La₂NiAgZn [P2₁/m] by r2SCAN -> lattice parameter a 7.376 angstrom, lattice constant b 4.548 angstrom, cell parameter along the c axis 7.592 angstrom, β (conventional cell) 112.4 °
PtPd8As2 [C2/m] by r2SCAN -> lattice parameter a 14.14 angstrom, lattice constant b 4.064 angstrom, cell parameter along the c axis 6.417 angstrom, D_calc 11.80 g cm⁻³, average nearest-neighbour interatomic distance 2.476 angstrom, β (conventional cell) 114.1 °
Ca₃SiO [Imma] by r2SCAN -> lattice parameter a 6.636 angstrom, lattice constant b 9.388 angstrom, cell parameter along the c axis 6.658 angstrom; vs experiment: a = 6.67, b = 9.43, c = 6.67 Å (powder X-ray diffraction, on the paper's own axes)
InHS [P-1], As substituting for S, 1 in 8 by r²SCAN+D3(BJ) -> lattice parameter a 3.938 angstrom, lattice constant b 3.941 angstrom, cell parameter along the c axis 10.12 angstrom, mean dopant-site bond length (CN = 3) 2.569 angstrom, ΔV_atom/V_atom 1.487 %